Simulation summary

formula  symmetry  system  method  remark  result  measured
ScYN2  R-3m  -  DFT-PBEsol  -  computed energy band gap 0.00 eV  -
LiGaSiO₄  C2/m  external pressure of 4 GPa  DFT-PBEsol  -  distance from O to its farthest first-shell neighbor 1.686 angstrom; dilatation ΔV/V -2.735 %  -
CuInW₂O₈  P2  uniaxial strain ∥ [001]: -2%  PET-OMAD-S+D3(BJ) (machine-learned potential)  -  strain-induced change in total energy 2.408 meV per atom; stress along the uniaxial loading direction (positive for tension) -3.392 GPa  -
β-silicon nitride  -  -  DFT-PBEsol  -  average volume per atom 10.5 Å³ per atom  volume 10.40 Å³/atom (295 K, diffraction)
AlN (aluminum nitride)  F4̄3m  -1% equibiaxial strain in (111)  PW91  -  computed min. direct gap 4.143 eV  AlN (F-43m): smallest direct gap 5.93 eV (film, spectroscopic ellipsometry)
GeBr₄ (germanium tetrabromide)  P4̄3m  -  r²SCAN+D3(BJ)  -  hole eff. mass (directional harmonic avg.) 2.500 m₀  -
MgSnO2  P4mm  -  PBE+D3(BJ)  -  CBM effective mass 0.51 m₀  -
InAlAsSb  P3m1  on the lattice of InAlPSb  PBE+D3(BJ)  -  B0 68 GPa  -
GaAl₂BN₄  Pmm2  -  DFT (LDA)  doubtful: it includes the strain energy of another functional's geometry  formation energy from the elements -0.71 eV atom⁻¹  -
PdAuAl₄  R3̄m  external pressure of 2.5 GPa  DFT-PBE  -  near-Fermi-level density of states (DOS, window half-width ≈ 0.2 eV) 0.340 states/eV per atom  -
Zn₃S₂Te  P3m1  -  DFT (LDA)  doubtful: the gap is so narrow that the bands may be inverted  hole eff. mass (directional harmonic avg.) 0.221 m₀  -
TiSiC₂  P6₃mc  -  DFT-PBE  -  average volume per atom 12.0 Å³ per atom  -
PdNi7  C2/m  -  EAM (force field)  -  average volume per atom 11.5 Å³ per atom  -
Ba2YNbO6  Fm-3m  -  DFT-PBE  without LO-TO splitting  ω_max(Γ) 776 cm^-1  highest zone-centre phonon 806 cm⁻¹ (powder, Raman)
InGaAl₂O₆  Cm  -0.75% equibiaxial strain in (010)  DFT (LDA)  -  computed energy band gap 2.80 eV  -
WNbS3Se  P3m1  -  PBE+D3(BJ)  -  mass density 6.724 g/cm3; mean nearest-neighbour (NN) spacing 2.456 angstrom; cell parameter a 3.251 angstrom; length of lattice vector c 12.20 angstrom; ⟨dNN⟩ (Nb site, 6-fold coordination) 2.508 angstrom  -